Compound	Symmetry	Case	Theory	Remark	Result	measured
SrMnCO$_{2}$	Pmmm, no. 47	-	PET-OMat-S (machine-learned potential)	-	bulk modulus B$_{0}$ 115 GPa	-
Mn$_{3}$Pt	Pm-3m, no. 221	-	PET-OMat-S (machine-learned potential)	not the ground state	bulk modulus B$_{0}$ 207 GPa	-
TaTiN	P4/nmm, no. 129	-	DFT-PBE	-	unit-cell parameter a 3.079 angstrom; c 8.070 angstrom; crystallographic density D$_{x}$ 10.54 g/cm³; mean nearest-neighbour (NN) spacing 2.218 angstrom; shortest Ti nearest-neighbour distance 2.251 angstrom; distance from Ti to its farthest first-shell neighbor 2.251 angstrom	-
Fe$_{5}$Co$_{4}$Pd	P4/mmm, no. 123	-	DFT (LDA)	-	average DOS within approximately ±0.2 eV of the Fermi level 0.855 states/eV per atom; spin polarization near the Fermi level -60.14 %; maximum local spin moment 2.728 μ_B	-
HfSn3O8	Pmmm	at 1.5 GPa	PET-OMAD-S+D3(BJ) (machine-learned potential)	-	V/N 10.6 Å³ per atom	-
zinc-blende tin carbide	F-43m, no. 216	-	DFT-PBEsol	-	V/N 15.9 Å³ per atom	-
Y$_{2}$Fe$_{2}$Co$_{15}$	R-3m, no. 166	-	DFT-PBE	-	magnetic moment 1.41 μB per atom	-
scheelite-type strontium tungstate	-	ε_[001] = +3.6%, uniaxial	DFT-PBE	-	calculated direct band gap 4.459 eV	-
Hf2Ni3Si4	Cmce	+3% biaxial strain in the (001) plane	DFT-r2SCAN	-	unit-cell parameter a 5.301 angstrom; lattice constant b 13.98 angstrom; c 6.689 angstrom; crystallographic density D$_{x}$ 8.650 g/cm³; mean nearest-neighbour (NN) spacing 2.417 angstrom; shortest Ni nearest-neighbour distance 2.305 angstrom	-
B2 CoAl	Pm-3m	-	DFT-PBEsol	-	formation enthalpy -0.63 eV atom⁻¹	formation enthalpy -110 kJ/mol (thermochemical measurement)
ordered ZrI$_{1.5}$Br$_{1.5}$	Pm, no. 6	at a pressure of 1.5 GPa	PBE+D3(BJ)	-	unit-cell parameter a 6.601 angstrom; lattice constant b 6.234 angstrom; c 6.823 angstrom; crystallographic density D$_{x}$ 5.373 g/cm³; mean nearest-neighbour (NN) spacing 2.759 angstrom; shortest I nearest-neighbour distance 2.869 angstrom	-
ZrPtS$_{4}$	-	2D slab, uniaxial ε = +1.6% along the shortest lattice translation	DFT-HSE06	-	EA 5.04 eV	-